Computed values

ordered Cd₀.₇₅Hg₀.₂₅Se₀.₅Te₀.₅ (space group Pmm2, no. 25) | B3PW91 | computed VBM–CBM gap: 1.30 eV
WRb₂Br₆ (space group Fm3̄m, no. 225) | DFT (PBE) | bulk modulus K: 10 GPa
GaScSe₂Te (space group R3m, no. 160) | MACE-MPA-0 (machine-learned potential) (remark: doubtful: it includes the strain energy of another functional's geometry) | formation energy: -0.88 eV per atom
GeS, sheet, +1.2% biaxial strain in its plane | DFT (PBE) | electron affinity χ: 3.31 eV
PbCuAs (space group P4₂/mmc, no. 131) | SevenNet-0 (machine-learned potential) | formation energy: 0.24 eV per atom
Sb₂WO₆ (space group Aea2, no. 41), under biaxial strain of +4.5% in the (010) plane, other dimensions fixed | DFT-LDA | computed lowest direct bandgap: 1.909 eV [observed: Sb2WO6 (P-1): band gap = 2.38 eV (nanostructure, UV-vis absorption edge of a suspension)]
NbZrCN (space group P4/mmm, no. 123), +0.5% isotropic strain within the (001) plane | DFT (PBEsol) | (001) out-of-plane strain: -0.148 %
ordered Rb₀.₅Na₀.₅F (space group R3̄m, no. 166) | GW (G0W0 from PBE) | computed lowest direct bandgap: 9.113 eV
Sn₃Au₃Si (space group Cm, no. 8) | WC (remark: doubtful: it includes the strain energy of another functional's geometry) | formation energy: -0.11 eV per atom
OsNa₂O₄ (space group P6̄2m, no. 189) | DFT (PBE) | unit-cell edge length a: 9.696 Å | cell length c: 3.198 Å | density: 5.743 g/cm3 | mean nearest-neighbour distance: 2.044 Å [observed: a = 9.613, c = 3.157 Å (hexagonal, powder, 300 K, synchrotron XRD)]
Ga₂AgAu (space group Fm3̄m, no. 225) | PBEsol+D3(BJ) | volume: 16.2 Å³ per atom
Zr₃GeSi₂N₈ (space group Pm, no. 6) | DFT (PBEsol) | computed VBM–CBM gap: 1.65 eV
27R-SiC, uniaxial strain ε = +0.75% along [11̄00] | PET-OMAD-S (machine-learned potential) | strain energy: 0.767 meV per atom | uniaxial stress (tension positive): 3.231 GPa
TiTa5Ru6 (space group P2/m) | DFT (PBEsol) | average DOS within approximately ±0.4 eV of the Fermi level: 0.603 states/eV per atom
WNiAl2 (space group Fm-3m), on the lattice of NbNiAl2 | DFT-LDA | computed VBM–CBM gap: 0.00 eV
ordered YSc₁.₅Ga₀.₅N₃ (space group P3m1, no. 156) | SevenNet-l3i5 (machine-learned potential) | C44: 98.35 GPa | Poisson's ratio from the Hill-averaged bulk and shear moduli: 0.269 | polycrystalline longitudinal sound velocity: 7.735 km s⁻¹ | transverse sound velocity vt of the polycrystalline aggregate: 4.349 km s⁻¹ | Debye temperature from elastic constants: 623.7 K
WTiNb₂O₈ (space group Cm, no. 8), under 3 GPa pressure | DFT (PBEsol) | volume: 12.2 Å³ per atom
Sn₂Ag₅Hf (space group Pmm2, no. 25) | LAK | average DOS within approximately ±0.2 eV of the Fermi level: 0.376 states/eV per atom
InGaBi2 (space group P4/mmm) | DFT (PBE) | volume: 28.2 Å³ per atom
ordered AlSe₀.₅S₀.₅ (space group P6̄m2, no. 187), -2.25% isotropic strain within the (0001) plane | hybrid DFT (HSE06) | computed VBM–CBM gap: 1.98 eV
CoSb₃ skutterudite | PET-OMat-S (machine-learned potential) (remark: without LO-TO splitting) | maximum zone-center phonon frequency (no LO-TO splitting): 255 cm^-1 [observed: highest zone-centre phonon = 275 cm⁻¹ (skutterudite, highest infrared-active F_u mode, far-infrared spectroscopy)]
ThLi₂N₂ (space group P3̄, no. 147), under 3 GPa pressure | DFT (r2SCAN) (remark: without LO-TO splitting) | maximum zone-center phonon frequency (no LO-TO splitting): 585 cm^-1
Cd₃SeTe₂ (space group P3̄m1, no. 164) | DFT (PBEsol) | average DOS within approximately ±0.2 eV of the Fermi level: 0.339 states/eV per atom | polycrystalline shear modulus in the Voigt-Reuss-Hill approximation: 24.74 GPa | Young's modulus E in the Hill approximation: 65.39 GPa | C11: 91.00 GPa | C12: 44.19 GPa | C13: 47.64 GPa
NiFeCo (space group P3m1, no. 156) | optB88-vdW | average DOS within approximately ±0.2 eV of the Fermi level: 1.239 states/eV per atom | average Fermi velocity: 2.436 10⁵ m/s | DOS spin polarization near EF: -64.15 % | largest on-site spin moment: 2.452 μB